PBEsol run on Ge2HgS2Te (space group P-3m1), at 4.5 GPa finished: density of states within about 0.2 eV of the Fermi level = 0.193 states/eV per atom
PET-OMat-S (machine-learned potential) run on LaPd3B (space group Pm-3m) finished: volume = 17.2 Å³ per atom [experimental value: volume 15.13 Å³/atom (diffraction)]
r2SCAN run on Fe9Al2Ge (space group P-3m1) finished: elastic constant C13 = 74.48 GPa, elastic constant C33 = 324.2 GPa, elastic constant C44 = 59.18 GPa, largest spin moment on one atom = 2.604 μB, Poisson's ratio (Hill average) = 0.310, longitudinal speed of sound in a polycrystal = 5.950 km/s
PBEsol run on ScHfIrCo (space group F-43m), +1% biaxial strain in the (110) plane finished: density of states within about 0.2 eV of the Fermi level = 0.613 states/eV per atom, mean Fermi velocity = 3.666 10⁵ m/s, spin polarisation near the Fermi level = 6.10 %, largest spin moment on one atom = 0.910 μB, magnetocrystalline anisotropy (positive for an easy axis) = 0.013 meV/atom, magnetocrystalline anisotropy per volume (positive for an easy axis) = 0.132 MJ/m³